compound; space group; system; functional; result; experimental value
Cd2 Pt1 Sr1; Cmcm, no. 63; -; r²SCAN; net spin moment 0.00 μB per atom; -
O3 U1; Pnma, no. 62; nonmagnetic calculation; r²SCAN; atomic volume 18.1 Å³/atom; O3 U1 (Pm-3m): volume 17.82 Å³/atom (diffraction)
Ba1 F2; P6222, no. 180; -; PBE; "crystallographic density Dx 5.52 g cm⁻³; energy relative to competing phases 312 meV/atom; E_coh per atom 4.98 eV/atom"; "Ba1 F2 (Fm-3m): cohesive energy 366.7 kcal/mol; Ba1 F2 (fluorite, Fm-3m): density 4.88 g/cm³ (single crystal, theoretical (X-ray) density)"
Sr2FeO4; I4/mmm; transition: Curie; PBE linear response; "θCW (linear response) 986 K; linear-response magnon bandwidth W 301 meV"; -
Li1 Ni1 O2; C2/m, no. 12; -; r2SCAN+U; "degree of spin polarisation of a current flowing in the best direction 0.0 %; largest altermagnetic splitting between spin-up and spin-down bands 0.00 eV; avg. altermagnetic splitting ΔE_avg 0.000 eV"; -
Au1 Cs1 F6; R-3, no. 148; -; r²SCAN; atomic volume 17.8 Å³/atom; -
NiAuGe2; P-3m1; -; r²SCAN; "elastic shear modulus 40 GPa; Young's modulus E 109 GPa"; -
F6 Rb2 Th1; P-62m, no. 189; -; PBE; enthalpy of formation -3.58 eV/atom; -